{"compound": "WIrO4", "space_group": "P-42_1m", "method": "WC", "electronic DOS in a window of about ±0.4 eV centered on the Fermi energy [states/eV per atom]": 0.463}
{"compound": "Pt3PdGeSi3", "space_group": "Pm", "method": "GGA-PBEsol", "electronic DOS in a window of about ±0.4 eV centered on the Fermi energy [states/eV per atom]": 0.253, "GH [GPa]": 69.97, "Hill-averaged Young's modulus [GPa]": 186.0, "polycrystalline Poisson's ratio ν (Hill average)": 0.329}
{"compound": "WC-type TaN", "system": "O dopant on a N site (ON), 5.56% O", "method": "WC", "electronic DOS in a window of about ±0.4 eV centered on the Fermi energy [states/eV per atom]": 0.072}
{"compound": "TaWMoP3", "space_group": "P3m1", "system": "Zr substituting for Ta, 1 in 4", "method": "GGA-PBE", "electronic DOS in a window of about ±0.4 eV centered on the Fermi energy [states/eV per atom]": 0.403}
{"compound": "Co2ZrSi2", "space_group": "I4/mmm", "system": "neutral Co vacancy (VCo), 25-atom cell", "method": "GGA-PBEsol", "electronic DOS in a window of about ±0.4 eV centered on the Fermi energy [states/eV per atom]": 0.579}
{"compound": "Co2NiPtB2", "space_group": "Fmm2", "method": "GGA-PBEsol", "remark": "doubtful: the average over energy may be far from the value at the Fermi level itself, and can even change the other way", "electronic DOS in a window of about ±0.4 eV centered on the Fermi energy [states/eV per atom]": 0.874, "spin polarization P close to the Fermi level [%]": -28.65}
{"compound": "B1 HfN", "measured": "shear modulus = 202 GPa (cubic), Young's modulus = 411 GPa (rock salt), C11 = 679 GPa (rock salt), C12 = 119 GPa (rock salt), C44 = 150 GPa (295 K, neutron scattering)", "method": "GGA-PBE", "electronic DOS in a window of about ±0.4 eV centered on the Fermi energy [states/eV per atom]": 0.292, "GH [GPa]": 155.4, "Hill-averaged Young's modulus [GPa]": 391.2, "C11 [GPa]": 596.8, "C12 [GPa]": 107.2, "C44 [GPa]": 113.7}
{"compound": "Mn", "space_group": "Fm-3m", "system": "Mo at a substitutional site (MoMn), 12.5% Mo", "method": "r²SCAN", "remark": "doubtful: the cells may be in different spin or electronic states, so their differences needn't come from the stated change", "electronic DOS in a window of about ±0.4 eV centered on the Fermi energy [states/eV per atom]": 0.906, "spin polarization P close to the Fermi level [%]": -27.73, "total spin magnetic moment of the cell [μ_B]": 21.03, "maximum local spin moment [μ_B]": 3.395}
{"compound": "Sr3LaSi8", "space_group": "R32", "method": "optB88-vdW", "remark": "doubtful", "electronic DOS in a window of about ±0.4 eV centered on the Fermi energy [states/eV per atom]": 0.352}
{"compound": "HfNbCN", "space_group": "P3m1", "method": "GGA-PBE", "electronic DOS in a window of about ±0.4 eV centered on the Fermi energy [states/eV per atom]": 0.195}
{"compound": "HfAu2", "space_group": "I4/mmm", "system": "vanadium dopant on a Hf site, 1 in 9", "method": "GGA-PBEsol", "electronic DOS in a window of about ±0.4 eV centered on the Fermi energy [states/eV per atom]": 0.539}
{"compound": "Pd6Si2Ge", "space_group": "P3", "system": "neutral Pd vacancy (VPd) (4-fold site), 27-atom cell", "method": "GGA-PBEsol", "electronic DOS in a window of about ±0.4 eV centered on the Fermi energy [states/eV per atom]": 0.232}